{"formula": "Al1 B1 N1 P1", "sg": "R3m", "case": "neutral O interstitial, 64 atoms per supercell", "xc": "HSE06+D3(BJ)", "calculated widest gap in the density of states around E_F [eV]": 1.494, "calculated electronic gap between occupied and empty levels [eV]": 1.494}
{"formula": "C2 Mg1", "sg": "P42/mnm", "case": "substitutional Ag impurity at the Mg site, site fraction 1/16", "xc": "BLYP", "calculated widest gap in the density of states around E_F [eV]": 1.270, "calculated electronic gap between occupied and empty levels [eV]": 0.258}
{"formula": "Mg25Sn2Te27", "sg": "Imm2", "case": "middle pair", "xc": "PBEsol0", "remark": "doubtful: the step to a band edge, which was taken from another method's bands, may not hold here", "calculated widest gap in the density of states around E_F [eV]": 2.375, "calculated electronic gap between occupied and empty levels [eV]": 2.375}
{"formula": "As2 Cd1 La2 O2 Zn1", "sg": "P-4m2", "xc": "HSE06", "calculated widest gap in the density of states around E_F [eV]": 1.712, "calculated electronic gap between occupied and empty levels [eV]": 1.712}
{"formula": "In1 N7 Sc5 Y1", "sg": "Cm", "xc": "PBE0-1/3", "calculated widest gap in the density of states around E_F [eV]": 2.857, "calculated electronic gap between occupied and empty levels [eV]": 2.857}
{"formula": "In1 O4 Ta1", "sg": "I41md", "xc": "RS-DDH", "calculated widest gap in the density of states around E_F [eV]": 4.600, "calculated electronic gap between occupied and empty levels [eV]": 4.600}
{"formula": "Hf1 Se3", "sg": "P21/m", "xc": "r²SCAN+D3(BJ)-ATM", "calculated widest gap in the density of states around E_F [eV]": 0.529, "calculated electronic gap between occupied and empty levels [eV]": 0.529, "measured": "optical gap 1.02 eV (ZrSe3 type, diffuse reflectance spectroscopy)"}
{"formula": "Be2SnSiP4", "sg": "I-4", "case": "Cu substituting for Be (site 1 of 2), 1 in 10", "xc": "r2SCAN", "calculated widest gap in the density of states around E_F [eV]": 0.893, "calculated electronic gap between occupied and empty levels [eV]": 0.000}
{"formula": "S1 Sb2 Se1 Te1", "sg": "P1", "case": "neutral Te vacancy (site 1 of 3), 30 atoms per supercell", "xc": "BEEF-vdW", "calculated widest gap in the density of states around E_F [eV]": 0.267, "calculated electronic gap between occupied and empty levels [eV]": 0.267}
{"formula": "Ca2 Sr1 Te3", "sg": "P-3m1", "case": "substitutional P impurity at the Te site (next to 6 Ca), x_P = 16.7%", "xc": "LDA", "remark": "doubtful: the moment doesn't fit the electron count, so bands are partly filled on this k-mesh", "calculated widest gap in the density of states around E_F [eV]": 0.992, "calculated electronic gap between occupied and empty levels [eV]": 0.000}
{"formula": "Ga6AlP7", "sg": "Imm2", "case": "Si substituting for P (site 4 of 4), 1 in 14", "xc": "HSE06", "calculated widest gap in the density of states around E_F [eV]": 1.506, "calculated electronic gap between occupied and empty levels [eV]": 0.000}
{"formula": "BeCdSe2", "sg": "I-42d", "case": "Mg substituting for Be, 1 in 8", "xc": "GW (G0W0 from HSE06)", "calculated widest gap in the density of states around E_F [eV]": 2.954, "calculated electronic gap between occupied and empty levels [eV]": 2.954}
{"formula": "Mg3 N8 Si3 Y2", "sg": "Pm", "xc": "HSE06", "calculated widest gap in the density of states around E_F [eV]": 2.347, "calculated electronic gap between occupied and empty levels [eV]": 2.347}
{"formula": "Y2ZrO5", "sg": "C2/c", "xc": "HSE06", "calculated widest gap in the density of states around E_F [eV]": 5.933, "calculated electronic gap between occupied and empty levels [eV]": 5.933}
{"formula": "Zn3AsBr2I", "sg": "Pm", "case": "Te substituting for I, 1 in 4", "xc": "r²SCAN+SOC", "calculated widest gap in the density of states around E_F [eV]": 1.654, "calculated electronic gap between occupied and empty levels [eV]": 0.000}
{"formula": "Cd2Zn2S3Se", "sg": "Amm2", "case": "neutral Se vacancy, 32-atom cell", "xc": "r2SCAN", "calculated widest gap in the density of states around E_F [eV]": 1.674, "calculated electronic gap between occupied and empty levels [eV]": 1.674}
{"formula": "β-Y2Si2O7", "sg": "C2/m", "case": "Pb substituting for Si, 1 in 6", "xc": "GW (G0W0 from HSE06)", "calculated widest gap in the density of states around E_F [eV]": 5.918, "calculated electronic gap between occupied and empty levels [eV]": 5.918}
{"formula": "At1 Br1 Ge1", "sg": "P3m1", "case": "neutral At-on-Br antisite, 27 atoms per supercell", "xc": "LDA", "calculated widest gap in the density of states around E_F [eV]": 1.230, "calculated electronic gap between occupied and empty levels [eV]": 1.230}
{"formula": "As6 Ga7 P1", "sg": "Cm", "case": "neutral Ga vacancy (site 2 of 7), 28 atoms per supercell", "xc": "PBEsol+D3", "calculated widest gap in the density of states around E_F [eV]": 0.647, "calculated electronic gap between occupied and empty levels [eV]": 0.000}
{"formula": "Bi2 La1 O6 Sc1", "sg": "R3", "case": "substitutional Sn impurity at the Bi site (site 2 of 2), site fraction 1/6", "xc": "HSE06", "calculated widest gap in the density of states around E_F [eV]": 1.755, "calculated electronic gap between occupied and empty levels [eV]": 1.520, "total magnetic moment per cell [μ_B]": 1, "largest atomic spin magnetic moment [μ_B]": 0.394}
{"formula": "M-YNbO4", "case": "substitutional Sn impurity at the Nb site, site fraction 1/4", "xc": "r2SCAN", "calculated widest gap in the density of states around E_F [eV]": 4.021, "calculated electronic gap between occupied and empty levels [eV]": 0.000, "measured": "undoped YNbO4 (monoclinic fergusonite, C2/c): band gap 4.55 eV (powder, UV-vis diffuse reflectance)"}
{"formula": "Ni1 O10 Se2 V2", "sg": "P-1", "case": "neutral O vacancy (site 5 of 5), 30 atoms per supercell", "xc": "SCAN+rVV10", "calculated widest gap in the density of states around E_F [eV]": 0.751, "calculated electronic gap between occupied and empty levels [eV]": 0.508}
{"formula": "Mg1 O2", "sg": "Pa-3", "case": "substitutional Ge impurity at the Mg site, site fraction 1/16", "xc": "HSE06", "calculated widest gap in the density of states around E_F [eV]": 3.871, "calculated electronic gap between occupied and empty levels [eV]": 3.871, "measured": "Mg1 O2 (Pa-3): optical gap 4.41 eV (nanostructure, UV-Vis absorption)"}
{"formula": "Al1 Ga3 P4", "sg": "I-42m", "xc": "HSE06", "calculated widest gap in the density of states around E_F [eV]": 2.296, "calculated electronic gap between occupied and empty levels [eV]": 2.296}